DFT results

eta-AuSn4 [Ccce], +0.8% biaxial strain in the (001) plane; r²SCAN; cell length a 6.542 Å; unit-cell edge length b 12.13 Å; c-axis lattice parameter 6.487 Å; mass density 8.671 g/cm³; average nearest-neighbour interatomic distance 2.898 Å; minimum first-shell coordination distance d_min of Au 2.898 Å; vs measured: AuSn4 (Ccce): a = 6.516 Å (298 K, Bond X-ray diffractometry, on the paper's own axes); unstrained AuSn4 (η, PtSn4 type, Aea2): density 9.2 g/cm³
orthorhombic titanium platinum silicide TiPtSi [Pnma]; GGA-PBEsol; cell length a 6.302 Å; unit-cell edge length b 3.779 Å; c-axis lattice parameter 7.327 Å; mass density 10.32 g/cm³; average nearest-neighbour interatomic distance 2.463 Å; vs measured: a = 6.335, b = 3.801, c = 7.336 Å (powder XRD, on the paper's own axes)
NiCuTe [F-43m], at 10 GPa; r²SCAN; cell length a 5.685 Å; mass density 9.032 g/cm³; average nearest-neighbour interatomic distance 2.462 Å; minimum first-shell coordination distance d_min of Te 2.462 Å; longest Te bond length in the first coordination shell 2.462 Å; ΔV/V0 -7.058 %
trigonal indium gallium telluride In₂GaTe₃ [P3̄m1], biaxially strained by -2% in the (0001) plane; r²SCAN; cell length a 4.235 Å; c-axis lattice parameter 10.83 Å; mass density 6.733 g/cm³; average nearest-neighbour interatomic distance 3.024 Å; minimum first-shell coordination distance d_min of In 3.040 Å; longest In bond length in the first coordination shell 3.087 Å
tetragonal intermetallic Zr₂Ir [I4/mmm]; r²SCAN; cell length a 3.322 Å; c-axis lattice parameter 10.50 Å; mass density 10.74 g/cm³; average nearest-neighbour interatomic distance 2.853 Å
MgP2 [Pna21]; r²SCAN; cell length a 9.848 Å; unit-cell edge length b 5.370 Å; c-axis lattice parameter 5.242 Å; mass density 2.067 g/cm³; average nearest-neighbour interatomic distance 2.296 Å
orthorhombic Al₂Sn₂Se₃S [Fmm2], uniaxially strained by -4.5% along [010]; r²SCAN; cell length a 6.234 Å; unit-cell edge length b 10.67 Å; c-axis lattice parameter 12.17 Å; mass density 4.598 g/cm³; average nearest-neighbour interatomic distance 2.482 Å; minimum first-shell coordination distance d_min of Se 2.400 Å
rhombohedral Cd₄ZnSeTe₄ [R3m]; HSE06; cell length a 4.520 Å; c-axis lattice parameter 55.53 Å; mass density 5.601 g/cm³; average nearest-neighbour interatomic distance 2.733 Å
monoclinic intermetallic Sr₃Ag₂Zn [P2/m]; r²SCAN; cell length a 5.491 Å; unit-cell edge length b 3.878 Å; c-axis lattice parameter 8.745 Å; mass density 5.103 g/cm³; average nearest-neighbour interatomic distance 3.360 Å; average distance from Sr to its 8 nearest neighbors 3.372 Å
tetragonal In₂Al₂P₃As [P4̄m2], uniaxially strained by +1.5% along [110]; HSE06; cell length a 4.073 Å; c-axis lattice parameter 11.42 Å; mass density 3.959 g/cm³; average nearest-neighbour interatomic distance 2.464 Å; minimum first-shell coordination distance d_min of Al 2.403 Å; longest Al bond length in the first coordination shell 2.413 Å
hexagonal intermetallic CoPd₅ [P6̄2m]; GGA-PBEsol; cell length a 4.693 Å; c-axis lattice parameter 4.428 Å; mass density 11.62 g/cm³; average nearest-neighbour interatomic distance 2.680 Å; minimum first-shell coordination distance d_min of Co 2.693 Å; longest Co bond length in the first coordination shell 2.709 Å
tetragonal magnesium mercury zinc selenide Mg₂HgZn₂Se₅ [I4̄m2]; r²SCAN; cell length a 4.144 Å; c-axis lattice parameter 29.60 Å; mass density 5.063 g/cm³; average nearest-neighbour interatomic distance 2.519 Å; minimum first-shell coordination distance d_min of Hg 2.659 Å; longest Hg bond length in the first coordination shell 2.659 Å
monoclinic Ga₃AlN₃As [Pm], biaxially strained by +2.4% in the (001) plane; r²SCAN; cell length a 5.608 Å; unit-cell edge length b 3.433 Å; c-axis lattice parameter 5.796 Å; mass density 5.255 g/cm³; average nearest-neighbour interatomic distance 2.028 Å; minimum first-shell coordination distance d_min of As 2.292 Å
Ga3AlN2As2 [Cm]; r²SCAN; cell length a 13.47 Å; unit-cell edge length b 3.543 Å; c-axis lattice parameter 6.195 Å; mass density 5.236 g/cm³; average nearest-neighbour interatomic distance 2.082 Å; β (conventional cell) 117.4 degrees
B11 TiAg [P4/nmm]; r²SCAN; cell length a 2.900 Å; c-axis lattice parameter 8.150 Å; mass density 7.548 g/cm³; average nearest-neighbour interatomic distance 2.844 Å; vs measured: a = 4.11 Å (tP4)
rhombohedral cesium hexafluoroaurate(V) [R3̄m], biaxially strained by -1% in the (0001) plane; HSE06; cell length a 8.101 Å; c-axis lattice parameter 8.231 Å; mass density 4.727 g/cm³; average nearest-neighbour interatomic distance 2.053 Å; minimum first-shell coordination distance d_min of Au 1.895 Å; longest Au bond length in the first coordination shell 1.895 Å
manganese aluminium boride MAB phase [Cmmm]; r²SCAN; cell length a 2.868 Å; unit-cell edge length b 11.04 Å; c-axis lattice parameter 2.813 Å; mass density 5.908 g/cm³; average nearest-neighbour interatomic distance 1.994 Å; minimum first-shell coordination distance d_min of Mn 2.112 Å; vs measured: a = 2.922, b = 11.072, c = 2.897 Å (powder XRD, on the paper's own axes)
InGaTe2 [P3m1], -1.2% biaxial strain in the (0001) plane; r2SCAN+D3(BJ); cell length a 4.138 Å; c-axis lattice parameter 17.56 Å; mass density 5.608 g/cm³; average nearest-neighbour interatomic distance 2.675 Å; minimum first-shell coordination distance d_min of Te 2.688 Å; longest Te bond length in the first coordination shell 2.804 Å
cubic intermetallic Mn₂CoSn [F4̄3m], biaxially strained by +1% in the (111) plane; r²SCAN; cell length a 6.232 Å; mass density 7.893 g/cm³; average nearest-neighbour interatomic distance 2.657 Å; minimum first-shell coordination distance d_min of Sn 2.674 Å; longest Sn bond length in the first coordination shell 2.707 Å; relative change in the (111) interplanar spacing -0.659 %; vs measured: unstrained Mn2CoSn (F-43m): a = 6.059 Å (polycrystal, powder XRD)
rhombohedral Sr₃VPO₈ [R3m], pressure: 5 GPa; HSE06; cell length a 5.413 Å; c-axis lattice parameter 19.74 Å; mass density 4.702 g/cm³; average nearest-neighbour interatomic distance 1.802 Å; minimum first-shell coordination distance d_min of V 1.664 Å; longest V bond length in the first coordination shell 1.685 Å
rhombohedral potassium sodium lanthanum iodide KNa₂LaI₆ [R3], biaxially strained by +1.5% in the (0001) plane; r²SCAN; cell length a 8.320 Å; c-axis lattice parameter 22.14 Å; mass density 3.699 g/cm³; average nearest-neighbour interatomic distance 3.229 Å; minimum first-shell coordination distance d_min of Na 3.200 Å; longest Na bond length in the first coordination shell 3.322 Å
tetragonal indium aluminum nitride InAl₂N₃ [I4̄m2]; r²SCAN; cell length a 3.227 Å; c-axis lattice parameter 13.78 Å; mass density 4.878 g/cm³; average nearest-neighbour interatomic distance 1.945 Å; minimum first-shell coordination distance d_min of In 2.135 Å; longest In bond length in the first coordination shell 2.135 Å
monoclinic lutetium dititanate [C2/m], uniaxially strained by -3% along [001]; HSE06; cell length a 6.661 Å; unit-cell edge length b 9.369 Å; c-axis lattice parameter 5.059 Å; mass density 5.977 g/cm³; average nearest-neighbour interatomic distance 1.884 Å; minimum first-shell coordination distance d_min of Lu 2.177 Å; vs measured: unstrained Lu2Ti2O7 (Fd-3m): density 7290 kg/m³
trigonal Zr₃S₅Te [P3m1], uniaxially strained by +1.5% along [112̄0]; r2SCAN+D3(BJ); cell length a 3.721 Å; c-axis lattice parameter 18.03 Å; mass density 4.277 g/cm³; average nearest-neighbour interatomic distance 2.596 Å; minimum first-shell coordination distance d_min of Te 2.891 Å; longest Te bond length in the first coordination shell 2.907 Å